Calculated properties

| compound | symmetry | system | method | remark | result | experiment |
|---|---|---|---|---|---|---|
| ScInGa₂O₆ | P3̄m1 | - | r²SCAN | - | hole mass (harmonic mean over directions) 2.354 m_e; shear modulus (Hill average) 87.40 GPa; Young's modulus (Hill average) 229.0 GPa; elastic constant C11 307.9 GPa; elastic constant C12 159.5 GPa | - |
| Sc3In3GaN7 | R3m | +0.75% biaxial strain in the (0001) plane | PBEsol | - | strain normal to the (0001) plane -0.377 % | - |
| Ge₅SiN₈ | R3̄m | - | PBE+D3(BJ) | doubtful: it includes the strain energy of another functional's geometry | formation energy -0.2 eV per atom | - |
| Zr₃O | R3̄c | - | PBEsol | - | density of states at the Fermi level 0.401 states/eV per atom | - |
| MgAgAs-type ErAuSn | - | - | PBEsol | - | lattice constant a 6.658 Å; density 10.87 g/cm³; mean distance to the nearest neighbour 2.883 Å | a = 6.605 Å (powder X-ray diffraction) |
| Mo₂SSe₃ | Imm2 | under biaxial strain of +2% in the (010) plane | LDA | - | hole mass (harmonic mean over directions) 0.715 m_e; energy relative to the unstrained cell 11.46 meV/atom; mean in-plane stress, positive in tension 4.649 GPa | - |
| Y₂Al₂BN₅ | R3m | lattice parameters set to Sc₂Al₂BN₅ values | PBE | - | mean electron effective mass 0.27 electron masses | - |
| Cd₄ZnTe₅ | Imm2 | - | PBE | - | lowest optical phonon at the zone centre (negative if imaginary) 30.32 cm⁻¹ | - |
| wurtzite AlSb | P63mc | - | RPBE | - | formation energy -0.2 eV per atom | AlSb (cubic, F-43m): formation enthalpy = -50.2 kJ/mol (298 K) |
| CaAuAs | P6₃/mmc | under biaxial strain of -1% in the (101̄0) plane | PET-OMat-S (machine-learned potential) | - | energy relative to the unstrained cell 1.241 meV/atom; mean in-plane stress, positive in tension -0.897 GPa | - |
| CdHgS₂ | R3m | +0.5% [112̄0] uniaxial strain | PET-MAD-S 1.6 (machine-learned potential) | - | volume 26 Å³ per atom | - |
| galena (PbS) | - | - | PBE | - | mean electron effective mass 0.16 electron masses | electron mass = 0.16 m_e (halite) |
| K₅PS₄Cl₂ | Amm2 | lattice parameters set to Ag₅PS₄Cl₂ values | LAK | - | hole mass (harmonic mean over directions) 1.757 m_e | - |
| Li₂CdGe | Fm3̄m | - | PBE | - | density of states within about 0.2 eV of the Fermi level 0.331 states/eV per atom; mean Fermi velocity 8.812 10⁵ m/s | - |
| Mn₂FeCo | Pmm2 | - | MEAM (force field) | without LO-TO splitting | highest zone-center phonon frequency 272 cm⁻¹ | - |
| HfCoNiSi2 | I-4m2 | - | PET-OMat-S (machine-learned potential) | without LO-TO splitting | highest zone-center phonon frequency 508 cm⁻¹ | - |
| GaAlPSb | P3m1 | - | PBE+D3 | - | volume 25 Å³ per atom | - |
| rutile SnO₂ | P4₂/mnm | - | PBEsol | - | energy relative to the P6222 structure -488.4 meV/atom | - |
| MnCo₇ | Cmm2 | - | PBE | doubtful | spin polarisation near the Fermi level -43.24 % | - |
| Mo₃Ru₃Ge₂Si | P6̄ | - | LAK | - | density of states within about 0.2 eV of the Fermi level 0.989 states/eV per atom | - |
| rock-salt InP | Fm-3m | - | SevenNet-l3i5 (machine-learned potential) | - | longitudinal speed of sound in a polycrystal 4.403 km/s; transverse speed of sound in a polycrystal 2.149 km/s; elastic Debye temperature 259.4 K | InP (F-43m): longitudinal speed of sound = 5.16 km/s, transverse speed of sound = 3.08 km/s; InP (zincblende, F-43m): Debye temperature = 321 K (0 K) |
| In₅AlP₆ | Pm | - | LDA | doubtful: it includes the strain energy of another functional's geometry | formation energy -0.3 eV per atom | - |
| 2H-WSe₂ | P6₃/mmc | under biaxial strain of -1.6% in the (0001) plane | LDA | - | volume 19 Å³ per atom | unstrained WSe2 (P63/mmc): volume = 20.15 Å³/atom (diffraction) |
| MgSe | P63mc | - | TPSS | - | volume 27 Å³ per atom | - |
| SrZrO₃ | P4/mbm | - | vdW-DF-C09 | - | formation energy -3.6 eV per atom | SrZrO3 (Pnma): formation enthalpy = -422.6 kcal/mol (298 K) |
| TiSi3O8 | P3 | at 1.5 GPa | rigid-ion Morse (force field) | - | volume 18 Å³ per atom | - |
| cubic perovskite KBiO₃ | - | - | PBE | - | Poisson's ratio (Hill average) 0.189; longitudinal speed of sound in a polycrystal 5.186 km/s; transverse speed of sound in a polycrystal 3.210 km/s; elastic Debye temperature 421.4 K | - |
| YZrTaV | Pmm2 | - | PBE | - | density of states within about 0.2 eV of the Fermi level 1.098 states/eV per atom; mean Fermi velocity 2.830 10⁵ m/s | - |
| VZr₂CN₂ | P3m1 | - | PET-OMat-S (machine-learned potential) | - | bulk modulus 241 GPa | - |
| Ti₂CoP₂ | P6₃/mmc | - | PBE | - | formation energy -1.0 eV per atom | - |
| HfMoCN | R3m | - | MACE-MPA-0 (machine-learned potential) | - | bulk modulus 242 GPa | - |
| Sc₂InGaO₆ | P3̄m1 | under biaxial strain of +2% in the (0001) plane | PBEsol | without LO-TO splitting | highest zone-center phonon frequency 628 cm⁻¹ | - |